Simulation summary

Calculations on hcp Cd (space group P6$_{3}$/mmc, hexagonal) (at 3 GPa) with HSE06 yield an average volume per atom of 21 Å³ per atom. When Cd (P63/mmc) at ambient pressure is measured, the volume is 21.59 Å³/atom (diffraction).

With vdW-DF2, we obtain for monoclinic Al$_{2}$As$_{2}$InSb (space group Cm, monoclinic) a calculated band gap of 0.0 eV.

Calculations on YPdSi2 (space group R-3m) (on the lattice of YPdGe2) with r2SCAN yield an average nearest-neighbor distance ⟨d$_{NN}$⟩ of 2.640 Å and an average Si-site bond length (3 nearest neighbors) of 2.510 Å.

With MACE-MPA-0 (machine-learned potential), we obtain for SnPb₂STeSe (space group Imm2, orthorhombic) a lowest zone-center optical phonon frequency (negative if imaginary) of -59.62 cm^-1.

Calculations on rhombohedral Al$_{3}$Ga$_{4}$Sb$_{7}$ (space group R3m, rhombohedral) with PBEsol yield an electron band mass of 0.03 m₀.

Calculations on tetragonal GaInScY (space group P4mm, tetragonal) with r2SCAN yield a density ρ of 5.876 g cm⁻³, an average nearest-neighbor distance ⟨d$_{NN}$⟩ of 3.007 Å, a length of lattice vector a of 3.530 Å, a unit-cell parameter c of 7.222 Å and an average Sc-site bond length (14 nearest neighbors) of 3.238 Å.

Calculations on MoRbF₆ (space group R-3, rhombohedral) with PET-OMat-S (machine-learned potential) yield a Hill-averaged shear modulus G$_{H}$ of 6.54 GPa, a VRH-averaged elastic modulus E of 16.99 GPa, an elastic modulus C$_{11}$ of 27.83 GPa, an elastic modulus C$_{12}$ of 11.82 GPa, an elastic modulus C$_{13}$ of 6.04 GPa and an elastic modulus C$_{33}$ of 24.89 GPa.

With r2SCAN, we obtain for monoclinic Cl$_{6}$HgPdTl$_{2}$ (space group C2/m, monoclinic) (+1.5% shear strain between [001] and [010]) (remark: without LO-TO splitting) a highest optical phonon frequency at Γ of 353 cm^-1.

With PBEsol, we obtain for InAlSb2 (space group P-4m2) (+0.8% biaxial strain in the (001) plane) an elastic strain energy of 0.862 meV atom⁻¹ and a mean in-plane normal stress in the tension-positive convention of 0.539 GPa.

Calculations on Mg3Pt2In (space group P4/mmm) with SG4 yield an elastic modulus C$_{33}$ of 110.7 GPa, an elastic modulus C$_{44}$ of 28.90 GPa, a Voigt-Reuss-Hill Poisson ratio ν$_{VRH}$ of 0.285, a speed of sound (longitudinal, polycrystalline) of 3.878 km s⁻¹, an isotropic aggregate V$_{S}$ of 2.126 km s⁻¹ and a Debye temperature from elastic constants of 271.7 K.

With HSE06, we obtain for tetragonal N$_{6}$Nb$_{3}$Ti$_{2}$Zr (space group P4/mmm, tetragonal) a ΔH$_{f}$ of -1.4 eV per atom.

With PBEsol, we obtain for tetragonal AgMgPd$_{2}$ (space group P4/mmm, tetragonal) a direction-averaged ρλ of 15.79 10⁻¹⁶ Ω m², an ab-plane ρ × λ of 15.00 10⁻¹⁶ Ω m², a ρ$_{0}$ × λ (∥ c) of 17.66 10⁻¹⁶ Ω m² and a Voigt-Reuss-Hill Poisson ratio ν$_{VRH}$ of 0.384.